MgSiAs2 [Cm] by BEEF-vdW -> average volume per atom 24 Å³ per atom
rhombohedral Hg₂Zn₃Se₄Te [R3m], -0.5% (0001) biaxial strain by HSE06 -> average volume per atom 27 Å³ per atom
orthorhombic barium silver oxide Ba₂AgO₃ [Immm] by vdW-DF-cx -> average volume per atom 18 Å³ per atom
tetragonal CaZnGeH [P4/nmm] by BEEF-vdW (remark: doubtful: it relaxed to a cell whose proportions differ from the given one's by over 8%) -> average volume per atom 18 Å³ per atom
monoclinic IBr [P2₁/c], pressure: 3 GPa by HSE06+D3(BJ) -> average volume per atom 31 Å³ per atom
tetragonal intermetallic ZrIr₂Zn [P4/mmm], -1.5% (110) biaxial strain by LDA -> average volume per atom 15 Å³ per atom
rhombohedral CdIn₂SiO₆ [R3] by r2SCAN -> average volume per atom 11 Å³ per atom
tetragonal yttrium tantalum oxide YTaO₄ [I4₁/amd] by PBEsol -> average volume per atom 14 Å³ per atom [lab value: YTaO4 (P2/c): volume = 12.21 Å³/atom (diffraction)]
WCo5 [P-62m] by r2SCAN -> average volume per atom 11 Å³ per atom
CaMgSi3 [Pmn21] by PBEsol -> average volume per atom 22 Å³ per atom
trigonal lithium rhodium selenide LiRhSe₂ [P-3m1] by PBEsol -> average volume per atom 17 Å³ per atom
tetragonal In₅P₂As₃ [I-4m2] by PBE0 -> average volume per atom 27 Å³ per atom